* hexagonal Sr<sub>2</sub>Ga<sub>3</sub>Al (#187): DFT-r2SCAN cell volume per atom 26.2 Å^3/atom
* tetragonal TiV<sub>5</sub>Sb<sub>2</sub> (#115): DFT-r2SCAN density of states at the Fermi level with spin-orbit coupling 0.88 per eV per atom
* monoclinic C<sub>2</sub>H<sub>8</sub>N<sub>8</sub>O<sub>6</sub>Sr (#15): r²SCAN+rVV10 shifted to the HSE06 gap refractive index for 589 nm light polarised at an angle of 6° to the a-axis 1.60, refractive index along the b axis at 589 nm 1.75, refractive index at 589 nm nearly normal to the ab plane 1.86
* cubic Ca<sub>4</sub>Ag<sub>3</sub>F<sub>12</sub> (#204): DFT-r2SCAN Ag 4d PDOS at E<sub>F</sub> (states/eV/Ag atom) 3.42, Ca 3d PDOS at E<sub>F</sub> (states/eV/Ca atom) 0.036, F 2p PDOS at E<sub>F</sub> (states/eV/F atom) 0.37
* tetragonal LaInSn<sub>2</sub> (#123): DFT-r2SCAN ε<sub>1</sub> at 633 nm -15, optical dielectric constant (imaginary part, 633 nm) 17
* H5As3O10 (P-1): r²SCAN+rVV10 shifted to the HSE06 gap real part of the refractive index at 589 nm with the electric field 57° off the b axis 1.69, refractive index n for 589 nm light polarised at 30° to the c axis 1.72, refractive index for 589 nm light polarised at an angle of 29° to the a-axis 1.76
* Sr2Ag6GaAl (C2/m): DFT-r2SCAN ε<sub>1</sub> at 633 nm -10, optical dielectric constant (imaginary part, 633 nm) 13
* orthorhombic LaAu<sub>2</sub>Sb (#59): DFT-r2SCAN Fermi-level density of states 0.36 per eV per atom
* cubic Zr<sub>2</sub>MnRh (#225): DFT-r2SCAN ε<sub>1</sub> at 633 nm -8.5, optical dielectric constant (imaginary part, 633 nm) 16
* orthorhombic YMg<sub>6</sub>Cu<sub>6</sub> (#71): DFT-r2SCAN interband contribution to ε<sub>2</sub> at 0.5 eV 166, interband contribution to ε<sub>2</sub> at 0.75 eV 82, interband contribution to ε<sub>2</sub> at 1 eV 38, interband contribution to ε<sub>2</sub> at 1.25 eV 20, interband contribution to ε<sub>2</sub> at 1.5 eV 13, interband contribution to ε<sub>2</sub> at 2 eV 8.0
* hexagonal ScMg<sub>2</sub> (#191): DFT-r2SCAN ΔH<sub>f</sub> -0.01 eV atom⁻¹
* orthorhombic BaCeO<sub>3</sub> (#62): DFT-r2SCAN mean Bader effective charge Q<sub>B</sub> of Ba 1.57 e, mean Bader effective charge Q<sub>B</sub> of Ce 2.32 e, mean Bader effective charge Q<sub>B</sub> of O -1.30 e
* Ti6Ga2Al (P-62m): DFT-r2SCAN plasma energy ħω_p 2.35 eV, square root of the mean-square Fermi velocity 2.12 ×10⁵ m/s, λ × ρ<sub>0</sub> 20.0 ×10⁻¹⁶ Ω m², lowest plasma frequency ω<sub>p</sub> 1.47 eV, plasma frequency along the direction where it is highest 3.50 eV, ρλ along the most favorable axis 9.69 ×10⁻¹⁶ Ω m²
* monoclinic NH<sub>4</sub>NaNi<sub>3</sub>(P<sub>2</sub>O<sub>7</sub>)<sub>2</sub>·2H<sub>2</sub>O (#15): DFT-HSE06 computed direct gap E<sub>g</sub>^dir 5.80 eV
* rhombohedral In<sub>2</sub>BiTe (#166): r²SCAN+rVV10 cell volume per atom 29.8 Å^3/atom
* monoclinic KNp<sub>2</sub>S<sub>4</sub> (#10): r²SCAN+rVV10 plasma energy ħω_p 0.86 eV, square root of the mean-square Fermi velocity 2.04 ×10⁵ m/s, λ × ρ<sub>0</sub> 145 ×10⁻¹⁶ Ω m², lowest plasma frequency ω<sub>p</sub> 0.05 eV, plasma frequency along the direction where it is highest 1.32 eV, ρλ along the most favorable axis 69.1 ×10⁻¹⁶ Ω m²
* NbMo3Mn8 (P3m1): DFT-r2SCAN resistivity–mean free path product along the worst axis 53.8 ×10⁻¹⁶ Ω m²
* Na2MgCl4 (Pbam): DFT-r2SCAN Na-site V<sub>zz</sub> -0.48 ×10²¹ V/m², (V<sub>xx</sub> − V<sub>yy</sub>)/V<sub>zz</sub> at the Na site 0.94, Na quadrupolar coupling magnitude 1.21 MHz, max. NQR freq. (Na) 0.689 MHz, Mg-site V<sub>zz</sub> -0.81 ×10²¹ V/m², (V<sub>xx</sub> − V<sub>yy</sub>)/V<sub>zz</sub> at the Mg site 0.54
* tetragonal NaAg<sub>2</sub>BiO<sub>4</sub> (#129): DFT-r2SCAN Ag–O nearest-neighbor distance 2.12 Å, Bi–O nearest-neighbor distance 2.20 Å, Na–O nearest-neighbor distance 2.34 Å
* orthorhombic Y<sub>3</sub>Ge<sub>2</sub>S (#71): DFT-r2SCAN Y 4d PDOS at E<sub>F</sub> (states/eV/Y atom) 0.34, Ge 4s PDOS at E<sub>F</sub> (states/eV/Ge atom) 0.006, Ge 4p PDOS at E<sub>F</sub> (states/eV/Ge atom) 0.64, S 3p PDOS at E<sub>F</sub> (states/eV/S atom) 0.076
* orthorhombic MnRhPt<sub>14</sub> (#38): DFT-r2SCAN d<sub>NN</sub>(Pt–Pt) 2.74 Å, Rh–Pt nearest-neighbor distance 2.74 Å, Mn–Pt nearest-neighbor distance 2.75 Å
* GdNi3 (R-3m): DFT-r2SCAN (remark: metallic, and in good metals electrons carry most of the heat) Pugh ratio (K/G) 2.37, compressional wave velocity 4.73 km/s, transverse acoustic velocity 2.46 km/s, Debye sound velocity v<sub>D</sub> 2.75 km/s, Θ<sub>D</sub> 338 K, minimum phonon thermal conductivity 0.91 W/(m K)
* rhombohedral La<sub>3</sub>Pd<sub>7</sub>Ag<sub>2</sub> (#166): DFT-r2SCAN mean Bader effective charge Q<sub>B</sub> of La 1.50 e, mean Bader effective charge Q<sub>B</sub> of Pd -0.58 e, mean Bader effective charge Q<sub>B</sub> of Ag -0.23 e
* PbHfBr6 (C2/m): r²SCAN shifted to the HSE06 gap + spin-orbit coupling E<sub>onset</sub> (direct absorption, α = 1/μm) 3.27 eV, computed offset of the absorption onset above the band gap 0.00 eV, E<sub>onset</sub> (direct absorption, α = 10/μm) 3.46 eV, α<sub>dir</sub>(589 nm) 0.00 per μm, maximum theoretical PV efficiency for a 0.5-micrometer-thick absorber (direct absorption only) 2.4 %
* orthorhombic BaNi<sub>5</sub>Sb<sub>2</sub> (#71): DFT-r2SCAN electron occupation of the 5p subshell per barium atom 6.0, mean energy of the filled barium 5p states measured from the Fermi level -13.06 eV, electron occupation of the 3d subshell per nickel atom 9.0, mean energy of the filled nickel 3d states measured from the Fermi level -1.55 eV, electron occupation of the 5s subshell per antimony atom 1.7, mean energy of the filled antimony 5s states measured from the Fermi level -10.00 eV
* monoclinic PbTcI<sub>6</sub> (#12): r²SCAN+rVV10 cell volume per atom 44.5 Å^3/atom
* C16H17BrClNO2 (P-1): r²SCAN+rVV10 shifted to the HSE06 gap refractive index for 589 nm light polarised at an angle of 45° to the a-axis 1.65, refractive index n for 589 nm light polarised at 35° to the c axis 1.71, real part of the refractive index at 589 nm with the electric field 20° off the b axis 1.85
* alpha-AlF3 (R-3c): DFT-r2SCAN incompressibility 45 GPa; vs experiment: bulk modulus 53.06 GPa (powder, 295 K, diamond-anvil X-ray diffraction)
* Bi2WO6 (P42/mnm): DFT-r2SCAN Bi-site V<sub>zz</sub> 11.0 ×10²¹ V/m², (V<sub>xx</sub> − V<sub>yy</sub>)/V<sub>zz</sub> at the Bi site 0.58, Bi quadrupolar coupling magnitude 112 MHz, max. NQR freq. (Bi) 18.1 MHz, W-site V<sub>zz</sub> -19.3 ×10²¹ V/m², (V<sub>xx</sub> − V<sub>yy</sub>)/V<sub>zz</sub> at the W site 0.67
* orthorhombic La<sub>3</sub>Ni<sub>2</sub>Si<sub>7</sub> (#65): DFT-r2SCAN interband contribution to ε<sub>2</sub> at 3 eV 16, interband contribution to ε<sub>2</sub> at 5 eV 9.0
* triclinic BaAu<sub>2</sub>GeSe<sub>3</sub>S (#1): r²SCAN+rVV10 effective mass of electrons 0.47 m_0
* tetragonal Fe<sub>4</sub>CoSi (#123): DFT-r2SCAN cell volume per atom 11.2 Å^3/atom